DFT results

According to HSE, chalcopyrite As2BeGe has a theoretical lowest direct bandgap of 1.69 eV, a theoretical energy gap including spin-orbit interaction of 1.17 eV, a volumetric mass density of 4.87 g cm⁻³ and a decomposition energy ΔEd (compound minus competing phases) of -63 meV per atom. According to HSE, ZnAlSbTe in R3m has a theoretical lowest direct bandgap of 2.01 eV and a theoretical energy gap including spin-orbit interaction of 1.77 eV. At the HSE level, Bi2MoO6 in Cmce shows a theoretical lowest direct bandgap of 1.19 eV. According to HSE, MgCN2 in R-3m has a theoretical lowest direct bandgap of 5.94 eV. At the HSE level, ordered Mg0.25Zn0.75O in Cm shows a theoretical lowest direct bandgap of 3.06 eV, a volumetric mass density of 4.96 g cm⁻³ and a decomposition energy ΔEd (compound minus competing phases) of 19 meV per atom. As measured, Mg0.25Zn0.75O (alloy, wurtzite, P63mc) has a band gap of 3.8 eV (film, 300 K, optical absorption). According to HSE, AlSe (aluminum monoselenide) in P6_3/mmc has a theoretical lowest direct bandgap of 2.91 eV. According to HSE, LaO6ScTe in P-31c has a theoretical lowest direct bandgap of 5.45 eV. According to HSE, CaCdF4 in I41/amd has a theoretical lowest direct bandgap of 6.63 eV. At the HSE level, ordered MgTe0.25Se0.75 in R3m shows a theoretical lowest direct bandgap of 2.43 eV. According to HSE, GeSc2Te4 in R-3m has a theoretical lowest direct bandgap of 1.61 eV. According to r2SCAN+U, O5TaW in C2/c has a theoretical lowest direct bandgap of 1.87 eV. According to HSE, monoclinic double perovskite CaMoO6Sr2 has a theoretical lowest direct bandgap of 3.84 eV. As measured, it has an optical gap of 2.7 eV (at room temperature, from the onset of optical absorption).